We ran revTPSS on rutile-type MnF₂ and found that its calculated least direct gap is 2.31 eV. Measurements on it find a band gap of 9.0 eV (rutile). When W (Im-3m) is calculated with PBE+D3, the lattice constant a is 3.159 Å. Measurements on it find a = 3.165 Å (cubic, 293 K, asymmetric X-ray film method). When Heusler Ni₂ZrSn is calculated with vdW-DF-cx, the longitudinal speed of sound is 5.10 km/s, the transverse speed of sound is 2.41 km/s and the Debye temperature is 321 K. In the lab, it shows a Debye temperature of 318 K (calorimetric, low-temperature specific heat). When Pt2B (P63/mmc) is calculated with r2SCANh, the net magnetic moment is 0.06 μB/atom. When hexagonal PtPb (P6₃/mmc) is calculated with BLYP, the formation energy is -0.32 eV/atom. When it is measured, the formation enthalpy is -69.39 kJ/mol (high-temperature direct synthesis calorimetry). When rock salt MnO is calculated with SCAN, the lattice constant a is 4.408 Å. Experiment gives it a = 4.445 Å (manganosite). When tetragonal Zn₃As₂ (P4₂/nmc) (structure from r2SCAN relaxation) is calculated with G0W0@r2SCAN, the calculated band gap is 0.57 eV. Experiment gives Zn3As2 (I41/acd) a band gap of 1.0 eV. When orthorhombic BiCu₃O₂(SeO₃)₂Cl (Pmmn) is calculated with HSE06, the volume is 15.1 Å³/atom. As measured, it has a volume of 14.73 Å³/atom (diffraction). When spinel HgCr₂S₄ is calculated with PBE+U, the spin moment of Cr is 2.95 μB. Experiment gives it an ordered moment of 2.7 μB (for Cr, 1.5 K, neutron powder diffraction). When lawsonite (CaAl₂Si₂O₇(OH)₂·H₂O) (Cmcm) is calculated with RPBE, the lattice constant a is 5.971 Å, the lattice constant b is 9.037 Å and the lattice constant c is 13.371 Å. Measurements on it find a = 5.847, b = 8.79, c = 13.128 Å (295 K, diffraction, on the paper's own axes). When tetragonal TmNi₂B₂C (I4/mmm) is calculated with vdW-DF2, the volume is 11.3 Å³/atom. When monoclinic K₃SmAs₂S₈ (C2/c) is calculated with rVV10, the formation energy is -0.95 eV/atom. We ran PET-OMat (a learned potential that was trained on PBE), at its own relaxed structure and not DFT's on rock-salt LaSe (Fm-3m) and found that its volume is 28.4 Å³/atom. As measured, it has a volume of 27.60 Å³/atom (diffraction). When triclinic Ba₆Al₄(B₆O₁₃)(B₆O₁₄)(BO₃)₂ (P-1) is calculated with vdW-DF3-opt2, the lattice constant a is 7.028 Å, the lattice constant b is 13.864 Å, the lattice constant c is 14.732 Å, the cell angle α is 86.31 degrees, the cell angle β is 89.10 degrees and the cell angle γ is 83.31 degrees. We ran revPBE+D3 on rhombohedral Zn₂SiO₄ (R-3) and found that its volume is 12.7 Å³/atom. Experiment gives it a volume of 12.46 Å³/atom (diffraction). When B1 BaTe is calculated with r2SCANh, the formation energy is -2.19 eV/atom. When BaTe (Fm-3m) is measured, the formation enthalpy is -269.6 kJ/mol. When GdC2 (I4/mmm) is calculated with HSE06+D3, the lattice constant a is 3.673 Å and the lattice constant c is 6.204 Å. When it is measured, a = 3.72, c = 6.27 Å (CaC2 type). We ran rev-vdW-DF2 on B2 TiNi (Pm-3m) and found that its spin moment of Ti is 0.00 μB and its spin moment of Ni is 0.00 μB. We ran PBE0 on BaDy2CuO5 (Pnma) (remark: 4f moments left out) and found that its spin moment of Cu is 0.71 μB. When chalcopyrite CdGeP₂ is calculated with RPBE, the formation energy is -0.12 eV/atom. Experimentally, it has a formation enthalpy of -97.2 kJ/mol. We ran HSE06+D3 on monoclinic RbBiGeS₄ (P2₁/c) and found that its calculated least direct gap is 2.68 eV. When tetragonal VMoO₅ (P4/n) (at the r2SCAN+U+rVV10 geometry) is calculated with HSE06, the calculated least direct gap is 3.17 eV. In experiments on it, the optical gap is 0.9 eV (direct allowed extrapolation, lower of two edges, photoacoustic spectroscopy). We ran BEEF-vdW on rock salt RbBr (Fm-3m) and found that its lattice constant a is 7.091 Å. Experimentally, it has a = 6.854 Å (298 K). When monoclinic SrGa₂O₄ (P2₁/c) is calculated with revPBE+D3, the lattice constant a is 8.377 Å, the lattice constant b is 9.050 Å, the lattice constant c is 10.792 Å and the cell angle β is 94.03 degrees.